We ran r²SCAN on tetragonal Au₂CuSbS₄ (I4̄2m) (keeping the Ag₂CuSbS₄ lattice) and found that its density of states within about 0.2 eV of the Fermi level is 0.235 states/eV per atom.
When In5PSb4 (R3m) (-3% biaxial strain in the (0001) plane) is calculated with HISS, the volume is 31.1 Å³ per atom.
When hexagonal chromium diarsenide (P6̄m2) is calculated with PBEsol+DMFT, the largest lasting moment of a d shell in the paramagnet is 0.177 μB and the largest instantaneous moment of a d shell is 2.029 μB.
When tetragonal MnFeZn₄ (P4/mmm) (ε_[100] = +0.8%, uniaxial) is calculated with PET-OMat-S (machine-learned potential), the volume is 13.6 Å³ per atom.
We ran HSE on tetragonal CsCdP (P4/nmm) and found that its calculated smallest direct gap is 0.997 eV.
When Sr4MnPdO6 (C2/m) is calculated with HSE (remark: doubtful), the bulk modulus is 100 GPa.
When L12 PtNi₃ (+2% biaxial strain in (110), no Poisson relaxation) is calculated with AM05, the net magnetic moment is 0.59 μB per atom. When unstrained PtNi3 (Cu3Au type, Pm-3m) is measured, the saturation moment per atom is 0.415 μB (0 K, ordered state).
We ran SCAN on Sc2S (P-3m1) and found that its density of states within about 0.2 eV of the Fermi level is 0.999 states/eV per atom and its mean Fermi velocity is 2.419 10⁵ m/s.
When orthorhombic HfTiCSi (Pmn2₁) is calculated with GGA-PBEsol, the lowest optical phonon at the zone centre (negative if imaginary) is 78.35 cm⁻¹.
When cubic In₄Sb₃Bi (P4̄3m) is calculated with revTPSS, the volume is 35.9 Å³ per atom.
When monoclinic In₂AlGaO₆ (Cm) is calculated with r2SCAN+D3(BJ), the density is 5.746 g/cm³, the mean distance to the nearest neighbour is 1.875 Å, the lattice constant a is 14.78 Å, the lattice constant b is 3.230 Å, the lattice constant c is 5.113 Å and the β of the conventional cell is 91.07 °.
When rhombohedral BeZn₃STe₃ (R3m) is calculated with GGA-PBEsol, the lowest optical phonon at the zone centre (negative if imaginary) is 60.22 cm⁻¹, the mean electronic relative permittivity is 8.099 and the long-wavelength refractive index (mean over directions) is 2.846.
When monoclinic Li₂CaLa₃Co₃Cu₃ (C2) is calculated with GGA-PBEsol, the density of states within about 0.4 eV of the Fermi level is 0.637 states/eV per atom and the highest zone-centre vibration of the computed cell is 327.9 cm⁻¹.
We ran HSE on Pt2InZn (Pmmm) and found that its volume is 15.9 Å³ per atom.
We ran r²SCAN on rhombohedral TlScF₆ (R3̄) (ε_[0001] = +2.4%, uniaxial) and found that its volume is 15.1 Å³ per atom.
We ran HSE on Sr2AlNbO6 (Fm-3m) (+1% biaxial strain in the (111) plane) and found that its lattice constant a is 7.811 Å, its density is 5.453 g/cm³, its mean distance to the nearest neighbour is 2.095 Å, its shortest distance from Nb to its first shell of neighbours is 1.978 Å, its longest distance from Nb to its first shell of neighbours is 1.978 Å and its strain normal to the (111) plane is -0.531 %. Measurements on unstrained Sr2AlNbO6 (Fm-3m) find a = 7.786 Å (experimental cell edge).